{"compound": "Ba3Y2S6", "space_group": "I4/mmm", "method": "PET-OMAD-S (machine-learned potential)", "volume [Å3/atom]": 29}
{"compound": "Ni (nickel)", "method": "DFT (r2SCAN)", "volume [Å3/atom]": 11, "lab value": "volume 10.94 Å³/atom (293 K, diffraction)"}
{"compound": "WTi4C5", "space_group": "#166", "method": "r2SCAN+rVV10", "volume [Å3/atom]": 10}
{"compound": "CdHgTe2", "space_group": "#31", "method": "DFT (PBE)", "volume [Å3/atom]": 37}
{"compound": "ZrTiSi2", "space_group": "#31", "system": "-4.5% uniaxial strain along [010]", "method": "DFT (r2SCAN)", "volume [Å3/atom]": 16}
{"compound": "2H ε-gallium selenide", "system": "-1.2% uniaxial strain along [11-20]", "method": "PET-OMAD-S+D3(BJ) (machine-learned potential)", "volume [Å3/atom]": 23, "lab value": "unstrained GaSe (P-6m2): volume 24.14 Å³/atom (diffraction)"}
{"compound": "InBr (indium(I) bromide)", "space_group": "#221", "method": "PET-MAD-S 1.6 (machine-learned potential)", "volume [Å3/atom]": 31, "lab value": "InBr (Cmcm): volume 32.67 Å³/atom (diffraction)"}
{"compound": "MgCu2ZnO4", "space_group": "#6", "method": "DFT (PBEsol)", "volume [Å3/atom]": 12}
{"compound": "Hf3Ti4N7", "space_group": "#166", "system": "at 16 GPa", "method": "SCAN", "volume [Å3/atom]": 10}
{"compound": "MgLa3", "space_group": "Pm-3m", "method": "MACE-MPA-0 (machine-learned potential)", "volume [Å3/atom]": 34}
{"compound": "GeHfO4", "space_group": "#150", "method": "DFT (PBEsol)", "volume [Å3/atom]": 21, "lab value": "GeHfO4 (I41/a): volume 10.34 Å³/atom (diffraction)"}
{"compound": "Ag2CdMnCl6", "space_group": "R3", "method": "DFT (PBEsol)", "volume [Å3/atom]": 22}
{"compound": "HfTa2N3", "space_group": "#164", "method": "DFT (PBE)", "volume [Å3/atom]": 11}
{"compound": "Cu (copper)", "method": "DFT-LDA", "volume [Å3/atom]": 11, "lab value": "volume 11.58 Å³/atom (diffraction)"}
{"compound": "Ba3Ti2SnO9", "space_group": "#25", "system": "+0.8% uniaxial strain along [100]", "method": "SevenNet-0 (machine-learned potential)", "volume [Å3/atom]": 14}
{"compound": "PbHF", "space_group": "F-43m", "method": "DFT (r2SCAN)", "volume [Å3/atom]": 17}
{"compound": "Ag2AlInTe4", "space_group": "I-4", "system": "-0.8% biaxial strain in the (001) plane", "method": "DFT (PBE)", "volume [Å3/atom]": 33}
{"compound": "SrZn2Ge2", "space_group": "#139", "method": "DFT (r2SCAN)", "volume [Å3/atom]": 20}
{"compound": "GdIr3", "space_group": "Pm-3m", "method": "PBEsol+U", "volume [Å3/atom]": 16}
{"compound": "Y2InGaO6", "space_group": "#187", "system": "at 8 GPa", "method": "MACE-MPA-0 (machine-learned potential)", "volume [Å3/atom]": 13}
{"compound": "rhombohedral Cr2Se3", "space_group": "R-3", "system": "-1.2% biaxial strain in the (0001) plane", "method": "DFT (PBE)", "volume [Å3/atom]": 20, "lab value": "unstrained Cr2Se3 (R-3): volume 19.49 Å³/atom (diffraction)"}
{"compound": "delta-zirconium dihydride", "method": "PET-MAD-S 1.6 (machine-learned potential)", "volume [Å3/atom]": 9, "lab value": "ZrH2 (I4/mmm): volume 9.13 Å³/atom (diffraction)"}
{"compound": "SnGeSi6", "space_group": "#38", "system": "-0.8% uniaxial strain along [010]", "method": "DFT (r2SCAN)", "volume [Å3/atom]": 22}
{"compound": "BaCaTi2O6", "space_group": "#38", "method": "PET-OMat-S+D3(BJ) (machine-learned potential)", "volume [Å3/atom]": 12}
{"compound": "Fe5Co3Ni2", "space_group": "#123", "method": "DFT (PBEsol)", "volume [Å3/atom]": 11}
{"compound": "NaLiSb2Se4", "space_group": "Pmm2", "system": "-1% uniaxial strain along [001]", "method": "PET-OMAD-S (machine-learned potential)", "volume [Å3/atom]": 24}
{"compound": "Bi2PbZrO6", "space_group": "#25", "method": "MACE-MPA-0 (machine-learned potential)", "volume [Å3/atom]": 18}
{"compound": "trigonal tellurium", "space_group": "#154", "method": "DFT (PBEsol)", "volume [Å3/atom]": 32, "lab value": "volume 33.94 Å³/atom (diffraction)"}
{"compound": "TaVC2", "space_group": "P4/mmm", "method": "WC", "volume [Å3/atom]": 10}
{"compound": "Ga3InP4", "space_group": "#156", "method": "DFT (PBEsol)", "volume [Å3/atom]": 21}
{"compound": "cubic sodium thiophosphate", "system": "+4.5% uniaxial strain along [111]", "method": "DFT (PBEsol)", "volume [Å3/atom]": 21, "lab value": "unstrained Na3PS4 (P-421c): volume 21.44 Å³/atom (300 K, diffraction)"}
{"compound": "LaNi2Ge2", "space_group": "#139", "method": "PET-OMat-S (machine-learned potential)", "volume [Å3/atom]": 18}